monoclinic HfAu₂Cl₂Br₄ [No. 12] | PBEsol (remark: without LO-TO splitting) | highest optical phonon frequency at Γ: 315 cm⁻¹
wurtzite BeTe, -0.75% biaxial strain in the (11-20) plane | PBEsol (remark: without LO-TO splitting) | highest optical phonon frequency at Γ: 521 cm⁻¹ [lab value: BeTe (F-43m): highest zone-centre phonon 461 cm⁻¹ (film, Raman scattering)]
SrPdCuGe2 [I-4m2], at 8 GPa | r2SCAN (remark: without LO-TO splitting) | highest optical phonon frequency at Γ: 236 cm⁻¹
hexagonal Ni₃SbSn₂ [No. 191] | PBEsol (remark: without LO-TO splitting) | highest optical phonon frequency at Γ: 250 cm⁻¹
trigonal Al₂In₂PAs₃ [No. 156], +2.4% biaxial strain in the (10-10) plane, other dimensions held | HSE06 (remark: without LO-TO splitting) | highest optical phonon frequency at Γ: 403 cm⁻¹
Sc3N2 [P-3m1] | PET-OMAD-S (machine-learned potential) (remark: without LO-TO splitting) | highest optical phonon frequency at Γ: 534 cm⁻¹
cubic RuKCs₂H₆ [No. 225] | MACE-MPA-0 (machine-learned potential) (remark: without LO-TO splitting) | highest optical phonon frequency at Γ: 1763 cm⁻¹
Ca2MgNP [P4/mmm] | PET-OMat-S (machine-learned potential) (remark: without LO-TO splitting) | highest optical phonon frequency at Γ: 583 cm⁻¹
PdTeO3 [P21/m], -1% biaxial strain in the (001) plane | rVV10 (remark: without LO-TO splitting) | highest optical phonon frequency at Γ: 614 cm⁻¹
triclinic AuKSe₂O₈ [No. 2], on the lattice of RbAuSe2O8 | PBEsol (remark: without LO-TO splitting) | highest optical phonon frequency at Γ: 940 cm⁻¹
rhombohedral SnPb [No. 166], -3% uniaxial strain along [1-100], other dimensions held | PBEsol (remark: without LO-TO splitting) | highest optical phonon frequency at Γ: 166 cm⁻¹
orthorhombic PdPtZr₂Si₂ [No. 31] | PET-OMAD-S (machine-learned potential) (remark: without LO-TO splitting) | highest optical phonon frequency at Γ: 365 cm⁻¹
LuCuIn3 [I4mm] | PET-MAD-S 1.6 (machine-learned potential) (remark: without LO-TO splitting) | highest optical phonon frequency at Γ: 259 cm⁻¹
tetragonal CuTaGeSi [No. 129] | SevenNet-l3i5 (machine-learned potential) (remark: without LO-TO splitting) | highest optical phonon frequency at Γ: 317 cm⁻¹
HgZn2SeTe2 [Imm2] | HISS (remark: without LO-TO splitting) | highest optical phonon frequency at Γ: 202 cm⁻¹
ferroelectric NbLiO₃, +0.5% biaxial strain in the (0001) plane | PBEsol (remark: without LO-TO splitting) | highest optical phonon frequency at Γ: 875 cm⁻¹ [lab value: unstrained NbLiO3 (R-3): highest zone-centre phonon 738 cm⁻¹ (powder, Raman scattering)]
Al5P3As2 [I-4m2] | PBEsol (remark: without LO-TO splitting) | highest optical phonon frequency at Γ: 458 cm⁻¹
CClN [Pmmn], at 3 GPa | r2SCAN+D3(BJ) (remark: without LO-TO splitting) | highest optical phonon frequency at Γ: 2278 cm⁻¹ [lab value: CClN (Pmmn) at ambient pressure: highest zone-centre phonon 2210 cm⁻¹ (polycrystal, 78 K, Raman)]
La2OS2 [Ibam] | LDA (remark: without LO-TO splitting) | highest optical phonon frequency at Γ: 492 cm⁻¹
tetragonal B₃N₂P [No. 119] | PBEsol (remark: without LO-TO splitting) | highest optical phonon frequency at Γ: 1035 cm⁻¹
monoclinic PdSe₂ [No. 14], at 2 GPa | PET-OMat-S (machine-learned potential) (remark: without LO-TO splitting) | highest optical phonon frequency at Γ: 212 cm⁻¹ [lab value: PdSe2 (orthorhombic puckered pentagonal layered, Pbca) at ambient pressure: highest zone-centre phonon 271.5 cm⁻¹ (300 K, Raman)]
orthorhombic ZrHf₂Sc₉ [No. 71], -1.5% uniaxial strain along [010] | PBEsol (remark: without LO-TO splitting) | highest optical phonon frequency at Γ: 210 cm⁻¹
rhombohedral ordered Ge₀.₆Si₀.₄ [No. 166] | PBEsol (remark: without LO-TO splitting) | highest optical phonon frequency at Γ: 473 cm⁻¹
NbMoCN [R3m], at 10 GPa | r2SCAN (remark: without LO-TO splitting) | highest optical phonon frequency at Γ: 728 cm⁻¹
BaMoBiO6 [P312], on the lattice of BaMoSbO6 | PBEsol (remark: without LO-TO splitting) | highest optical phonon frequency at Γ: 715 cm⁻¹
trigonal Ag₂SrBaP₂ [No. 164] | PBEsol (remark: without LO-TO splitting) | highest optical phonon frequency at Γ: 241 cm⁻¹
orthorhombic HfSc₂N [No. 71] | r2SCAN (remark: without LO-TO splitting) | highest optical phonon frequency at Γ: 503 cm⁻¹
hexagonal NiB₂ [No. 194] | PBEsol (remark: without LO-TO splitting) | highest optical phonon frequency at Γ: 664 cm⁻¹
ZrSi2-type HfSi₂, +1.5% biaxial strain in the (010) plane | PET-OMat-S (machine-learned potential) (remark: without LO-TO splitting) | highest optical phonon frequency at Γ: 399 cm⁻¹
monoclinic GaIn₃P₂Sb₂ [No. 5], +3% biaxial strain in the (100) plane, other dimensions held | MACE-MPA-0 (machine-learned potential) (remark: without LO-TO splitting) | highest optical phonon frequency at Γ: 288 cm⁻¹
tetragonal NbKO₃ [No. 99], -3% uniaxial strain along [001] | HSE06 (remark: without LO-TO splitting) | highest optical phonon frequency at Γ: 611 cm⁻¹ [lab value: unstrained NbKO3 (orthorhombic perovskite, Amm2): highest zone-centre phonon 600 cm⁻¹ (ceramic, 300 K, Raman)]
monoclinic GaTlSSe [No. 12], -3% uniaxial strain along [100] | r2SCAN+rVV10 (remark: without LO-TO splitting) | highest optical phonon frequency at Γ: 326 cm⁻¹